DFT results

At the PBEsol level, Ru<sub>4</sub>CoAl<sub>3</sub> (P4/mmm, #123) (remark: not the ground state) shows a N(E) within ~0.4 eV of E<sub>F</sub> of 0.914 states/eV per atom and a largest on-site spin moment of 0.890 μ_B.

At the r²SCAN level, AgCu2Al (Pm) (+1.2% uniaxial strain along [010]) shows a volume of 13.8 Å³ per atom.

According to LDA, C<sub>6</sub>H<sub>8</sub>B<sub>2</sub>O<sub>4</sub> (P-1, #2) (remark: doubtful) has a hole effective mass (harmonic mean over directions) of 1.694 mₑ.

According to M06-SX, CoGaAl (P4<sub>2</sub>/mmc, #131) (+3% uniaxial strain along [001]) has a computed bandgap energy of 0.00 eV.

According to MACE-MPA-0 (machine-learned potential), MnNi5Fe2 (I4/mmm) (-3% biaxial strain in the (001) plane) has a volume of 11.1 Å³ per atom.

According to r²SCAN, ordered Hf<sub>0.5</sub>Ti<sub>0.5</sub>Au (C2/m, #12) (+3.6% uniaxial strain along [100], other dimensions held) has a computed bandgap energy of 0.00 eV.

At the PBEsol level, Pb<sub>4</sub>SnSe<sub>3</sub>Te<sub>2</sub> (I4mm, #107) (-1% biaxial strain in the (001) plane) (remark: doubtful: the gap is so narrow that the bands may be crossed or inverted) shows a computed smallest valence-to-conduction band gap at the same k-point of 0.064 eV.

At the r2SCAN+D3(BJ) level, silyl fluoride (P2<sub>1</sub>/c, #14) (remark: doubtful: the differences between the cells may be largely numerical noise or rounding) shows a computed bandgap energy of 6.61 eV.

At the DD-r2SCANH level, Cs2CdTiO4 (I-4) shows a computed bandgap energy of 6.24 eV.

According to r²SCAN, Fe3PtNi4 (C2/m) has a computed bandgap energy of 0.00 eV.

According to PBEsol, TaMoIr<sub>2</sub>Co<sub>4</sub> (Amm2, #38) has a volume of 12.5 Å³ per atom.

At the evGW0@r2SCAN level, SiGe5N8 (Pm) (+3.6% shear strain between [001] and [010]) shows a computed bandgap energy of 4.82 eV.

At the vdW-DF2 level, CoRuP<sub>2</sub> (P2<sub>1</sub>/m, #11) (+0.5% uniaxial strain along [010]) shows a N(E) within ~0.2 eV of E<sub>F</sub> of 0.340 states/eV per atom.

According to PBEsol, Ta4Os2NiPdSn4 (I-4) (+3% biaxial strain in the (001) plane) has a ΔE vs. the undeformed cell of 27.89 meV per atom and a mean in-plane stress σ<sub>∥</sub> (positive = tensile) of 7.588 GPa.

According to LDA, MnPtCoAl (F-43m, #216) has a N(E) within ~0.2 eV of E<sub>F</sub> of 0.358 states/eV per atom, an average v<sub>F</sub> of 5.091 10⁵ m/s, an electron spin polarization in an energy window around E<sub>F</sub> of 16.30 % and a largest on-site spin moment of 3.211 μ_B.

At the LDA+U level, Lu<sub>2</sub>O<sub>2</sub>Cl<sub>5</sub> (Cmmm, #65) shows a volume of 22.5 Å³ per atom.

According to PBEsol, Na2ZnBr4 (Cmmm) (-1% biaxial strain in the (001) plane) has a ΔE vs. the undeformed cell of 0.768 meV per atom and a mean in-plane stress σ<sub>∥</sub> (positive = tensile) of -0.326 GPa.

At the LDA level, Ag2PdF3Br (Amm2) (on the lattice of K2PdF3Br) shows a computed bandgap energy of 0.48 eV.

At the r²SCAN level, Ba<sub>2</sub>Pd<sub>3</sub>As<sub>3</sub> (Immm, #71) shows an E<sub>form</sub> of -0.95 eV per atom.

According to PET-OMat-S (machine-learned potential), Ni<sub>5</sub>Si (Cmmm, #65) (+1.6% biaxial strain in the (001) plane, other dimensions held) has a ΔE vs. the undeformed cell of 7.406 meV per atom and a mean in-plane stress σ<sub>∥</sub> (positive = tensile) of 6.651 GPa.

At the r²SCAN level, CdMoF6 (P63/mmc) shows a density of 4.258 g/cm^3, a mean NN distance of 2.021 angstrom, a cell parameter a of 5.316 angstrom, a lattice parameter c of 10.27 angstrom and a mean bond length between the Cd site and its 12 nearest neighbours of 3.022 angstrom.

At the LDA level, Ti<sub>2</sub>Cr (I4/mmm, #139) (+1.5% biaxial strain in the (001) plane) shows a N(E) within ~0.2 eV of E<sub>F</sub> of 1.735 states/eV per atom, an average v<sub>F</sub> of 2.462 10⁵ m/s, a ΔE vs. the undeformed cell of 4.178 meV per atom and a mean in-plane stress σ<sub>∥</sub> (positive = tensile) of 3.605 GPa.

At the TPSS level, PbAg<sub>2</sub>GeS<sub>3</sub>Se (P2<sub>1</sub>, #4) shows a hole effective mass (harmonic mean over directions) of 0.480 mₑ.

At the optPBE-vdW level, C<sub>6</sub>H<sub>6</sub>Se<sub>6</sub> (P2<sub>1</sub>/c, #14) (on the lattice of C6H6S6) shows a hole effective mass (harmonic mean over directions) of 1.398 mₑ.

At the SOGGA level, RbKCuAs (P2<sub>1</sub>/m, #11) (remark: doubtful: it includes the strain energy of another functional's geometry) shows an E<sub>form</sub> of -0.24 eV per atom.

At the r²SCAN level, a two-dimensional (2D) nanosheet of indium monoselenide (+1.6% uniaxial strain along a shortest lattice vector) shows a ΔE vs. the undeformed cell of 1.409 meV per atom and a 2D uniaxial stress σ (positive in tension) of 0.815 N/m.

According to DD-PBE0, Cs<sub>2</sub>YScTe<sub>4</sub> (P-3m1, #164) has a computed bandgap energy of 1.84 eV.

According to N12-SX, rutile tungsten dioxide (at 4.5 GPa) has a computed bandgap energy of 0.00 eV.

At the LAK level, Pt<sub>3</sub>Al (Pm-3m, #221) (+1.6% biaxial strain in the (110) plane, other dimensions held) shows a N(E) within ~0.2 eV of E<sub>F</sub> of 0.721 states/eV per atom, an average v<sub>F</sub> of 3.808 10⁵ m/s, a ΔE vs. the undeformed cell of 10.69 meV per atom and a mean in-plane stress σ<sub>∥</sub> (positive = tensile) of 6.857 GPa.

At the r²SCAN level, Ag<sub>3</sub>Cu<sub>3</sub>Ga<sub>2</sub> (Pmmm, #47) shows a volume of 14.6 Å³ per atom.

According to RPA@r2SCAN, tantalum digermanide (I4/mmm, #139) has an E<sub>form</sub> of -0.19 eV per atom.

According to HSE06, zinc telluride (F-43m, #216) (+1.2% shear strain between [110] and [001]) has an effective mass of electrons of 0.11 mₑ. As measured, unstrained ZnTe (F-43m) has an electron mass of 0.13 m_e.